{"compound": "TiPtCu2", "space_group": "P4/mmm", "method": "PBEsol", "remark": "without LO-TO splitting", "ω_max(Γ) [cm⁻¹]": 245}
{"compound": "Ta3Si4", "space_group": "I4/mmm", "method": "PBEsol", "remark": "without LO-TO splitting", "ω_max(Γ) [cm⁻¹]": 365}
{"compound": "MgHgS2", "space_group": "R3m", "system": "at 2 GPa", "method": "PBEsol", "remark": "without LO-TO splitting", "ω_max(Γ) [cm⁻¹]": 350}
{"compound": "alpha-Mg2C3", "system": "(001) biaxial strain, ε = -3.6%", "method": "r²SCAN", "remark": "without LO-TO splitting", "ω_max(Γ) [cm⁻¹]": 1796}
{"compound": "Zn4SeTe3", "space_group": "I-42m", "method": "PBEsol", "remark": "without LO-TO splitting", "ω_max(Γ) [cm⁻¹]": 203}
{"compound": "ZnIn3AsTe4", "space_group": "P1", "method": "PET-OMAD-S (machine-learned potential)", "remark": "without LO-TO splitting", "ω_max(Γ) [cm⁻¹]": 220}
{"compound": "Ga3InN3As", "space_group": "P3m1", "method": "MACE-MPA-0 (machine-learned potential)", "remark": "without LO-TO splitting", "ω_max(Γ) [cm⁻¹]": 611}
{"compound": "Sc2InGaO6", "space_group": "P-3m1", "method": "PBEsol", "remark": "without LO-TO splitting", "ω_max(Γ) [cm⁻¹]": 651}
{"compound": "Ba3Ta2O8", "space_group": "R-3m", "method": "HSE06", "remark": "without LO-TO splitting", "ω_max(Γ) [cm⁻¹]": 892}
{"compound": "Ca2SnSe2S", "space_group": "Imm2", "system": "(001) biaxial strain, ε = +1.5%", "method": "PBEsol", "remark": "without LO-TO splitting", "ω_max(Γ) [cm⁻¹]": 212}
{"compound": "BaAlAu2Ga", "space_group": "I-4m2", "method": "PET-OMat-S (machine-learned potential)", "remark": "without LO-TO splitting", "ω_max(Γ) [cm⁻¹]": 215}
{"compound": "B4 ZnO", "measured": "highest zone-centre phonon = 552 cm⁻¹ (the silent B1 mode, at 10 K, by inelastic neutron scattering, on a single crystal)", "method": "LDA", "remark": "without LO-TO splitting", "ω_max(Γ) [cm⁻¹]": 552}
{"compound": "3C-SiC", "space_group": "F-43m", "system": "(110) biaxial strain, ε = +1%", "measured": "unstrained SiC (3C (zinc blende), F-43m): highest zone-centre phonon = 797.5 cm⁻¹ (292 K, FTIR reflectance)", "method": "PBEsol", "remark": "without LO-TO splitting", "ω_max(Γ) [cm⁻¹]": 778}
{"compound": "ordered Sn0.5Ge0.5S0.25Se0.75", "space_group": "R3m", "method": "MACE-MPA-0 (machine-learned potential)", "remark": "without LO-TO splitting", "ω_max(Γ) [cm⁻¹]": 221}
{"compound": "CsAsSTe", "space_group": "R3m", "method": "LDA", "remark": "without LO-TO splitting", "ω_max(Γ) [cm⁻¹]": 243}
{"compound": "YAu", "space_group": "Cmcm", "method": "PBEsol", "remark": "without LO-TO splitting", "ω_max(Γ) [cm⁻¹]": 158}